Within PBEsol, Reuss's bound at 300 K, TaNb4Sb2Te2 in Cm is found to have a Reuss bulk modulus at 300 K by PBEsol of 101.1 GPa.
Within PBEsol, Reuss's bound at 300 K, hexagonal Hf2Zr3Ir3H in P6_3/mcm, #193 is found to have a Reuss bulk modulus at 300 K by PBEsol of 169.8 GPa.
Within PBEsol, Reuss's bound at 300 K, La3Si2As2 in R-3m is found to have a Reuss bulk modulus at 300 K by PBEsol of 73.4 GPa.
DyMg5CuAg3 in R3m was studied in PBEsol, Reuss's bound at 300 K, where its Reuss bulk modulus at 300 K by PBEsol equals 57.7 GPa.
oP10-CrB4 was studied in PBEsol, Reuss's bound at 300 K, where its Reuss bulk modulus at 300 K by PBEsol equals 264 GPa. As measured, it has a bulk modulus of 230 GPa (powder, high-pressure X-ray diffraction).
cubic LiIr2Ge in Fm-3m, #225 was studied in PBEsol, Reuss's bound at 300 K, where its Reuss bulk modulus at 300 K by PBEsol equals 220.7 GPa.
Within PBEsol, Reuss's bound at 300 K, monoclinic LiTi3N4 in C2/m, #12 is found to have a Reuss bulk modulus at 300 K by PBEsol of 229 GPa.
Ni5Ga3 in Cmmm was studied in PBEsol, Reuss's bound at 300 K, where its Reuss bulk modulus at 300 K by PBEsol equals 178.6 GPa.
Within PBEsol, Reuss's bound at 300 K, orthorhombic MoMnB2 in Amm2, #38 is found to have a Reuss bulk modulus at 300 K by PBEsol of 279.9 GPa.
NdRu2B2 in Fddd was studied in PBEsol, Reuss's bound at 300 K, where its Reuss bulk modulus at 300 K by PBEsol equals 182 GPa.
Within PBEsol, Reuss's bound at 300 K, zinc-blende BeSe in F-43m is found to have a Reuss bulk modulus at 300 K by PBEsol of 76.5 GPa. As measured, BeSe (F-43m) has a bulk modulus of 92.2 GPa (zinc blende (B3), powder, 300 K).
L21 DyCu2In was studied in PBEsol, Reuss's bound at 300 K, where its Reuss bulk modulus at 300 K by PBEsol equals 93.8 GPa.
Within PBEsol, Reuss's bound at 300 K, ZrBeSi in I41md is found to have a Reuss bulk modulus at 300 K by PBEsol of 141 GPa.
rhombohedral LiMoN2 in R3m, #160 was studied in PBEsol, Reuss's bound at 300 K, where its Reuss bulk modulus at 300 K by PBEsol equals 140.5 GPa.
Within PBEsol, Reuss's bound at 300 K, PrBr3 in P63/m is found to have a Reuss bulk modulus at 300 K by PBEsol of 28 GPa.
monoclinic NbP2 in C2/m, #12 was studied in PBEsol, Reuss's bound at 300 K, where its Reuss bulk modulus at 300 K by PBEsol equals 160.5 GPa.
filled skutterudite LaFe4P12 was studied in PBEsol, Reuss's bound at 300 K, where its Reuss bulk modulus at 300 K by PBEsol equals 166.3 GPa. Experiment gives it a bulk modulus of 150 GPa (powder, high-pressure synchrotron XRD).
cubic TaTc in Pm-3m, #221 was studied in PBEsol, Reuss's bound at 300 K, where its Reuss bulk modulus at 300 K by PBEsol equals 273 GPa.
AlB2-type ZrB2 was studied in PBEsol, Reuss's bound at 300 K, where its Reuss bulk modulus at 300 K by PBEsol equals 242.1 GPa. Experimentally, ZrB2 (P6/mmm) has a bulk modulus of 218 GPa.
rhombohedral TiRh5Ir4 in R-3m, #166 was studied in PBEsol, Reuss's bound at 300 K, where its Reuss bulk modulus at 300 K by PBEsol equals 304 GPa.
Within PBEsol, Reuss's bound at 300 K, cubic Ca3Mg in Pm-3m, #221 is found to have a Reuss bulk modulus at 300 K by PBEsol of 20 GPa.
Sc3P in Pnma was studied in PBEsol, Reuss's bound at 300 K, where its Reuss bulk modulus at 300 K by PBEsol equals 74.7 GPa.
AlGe3Si6 in I-4m2 was studied in PBEsol, Reuss's bound at 300 K, where its Reuss bulk modulus at 300 K by PBEsol equals 79 GPa.
Within PBEsol, Reuss's bound at 300 K, Ti3NbCN3 in R3m is found to have a Reuss bulk modulus at 300 K by PBEsol of 287 GPa.